{"formula": "monoclinic La2Y2PSbBi2", "sg": "P2/m", "case": "(100) plane strained biaxially by +2.4%", "xc": "DFT (r2SCAN)", "remark": "without LO-TO splitting", "highest phonon wavenumber at q = 0 (without LO–TO splitting) [1/cm]": 207}
{"formula": "rhombohedral magnesium cadmium telluride MgCd5Te6", "sg": "R3", "xc": "DFT (PBEsol)", "formation energy from the elements [eV/atom]": -0.45}
{"formula": "hexagonal BaLaCu4 intermetallic", "sg": "P6/mmm", "xc": "hybrid DFT (HSE06)", "remark": "without LO-TO splitting", "highest phonon wavenumber at q = 0 (without LO–TO splitting) [1/cm]": 151}
{"formula": "hexagonal Co4PtNi intermetallic", "sg": "P6/mmm", "case": "6 GPa", "xc": "DFT (r2SCAN)", "lowest zone-center optical phonon frequency (negative if imaginary) [1/cm]": -64.87}
{"formula": "In2AlNSb2", "sg": "P3m1", "case": "at 2 GPa", "xc": "r2SCAN+rVV10", "density of electronic states g(E) within roughly 0.2 eV on either side of the Fermi level [states/eV per atom]": 0.163}
{"formula": "TiPtCuZn", "sg": "I-4m2", "xc": "DFT (r2SCAN)", "ρλ along the c-axis [10⁻¹⁶ Ω m²]": 11.16}
{"formula": "TiSiO4", "sg": "Cmmm", "xc": "hybrid DFT (HSE06)", "computed energy band gap [eV]": 2.66}
{"formula": "1T-TaTe2", "sg": "P-3m1", "xc": "LDA (VWN)", "density of electronic states g(E) within roughly 0.2 eV on either side of the Fermi level [states/eV per atom]": 0.661, "mean Fermi velocity ⟨vF⟩ [10⁵ m/s]": 4.661}
{"formula": "tetragonal calcium iron platinum silicide CaFePtSi2", "sg": "I-4m2", "xc": "MS1", "cell volume per atom [A^3/atom]": 16.0}
{"formula": "TiRh3", "sg": "Pm-3m", "xc": "hybrid DFT (HSE06)", "density of electronic states g(E) within roughly 0.2 eV on either side of the Fermi level [states/eV per atom]": 0.595, "mean Fermi velocity ⟨vF⟩ [10⁵ m/s]": 5.616}
{"formula": "trigonal In2Al4N3Sb3", "sg": "P3m1", "xc": "DFT (PBEsol)", "lowest zone-center optical phonon frequency (negative if imaginary) [1/cm]": 22.47}
{"formula": "monoclinic hafnium nitride Hf3N4", "sg": "C2/m", "case": "(001) plane strained biaxially by -0.75%", "xc": "DFT-LDA", "cell volume per atom [A^3/atom]": 12.5, "experimental value": "unstrained Hf3N4 (I-43d): volume 10.75 Å³/atom (diffraction)"}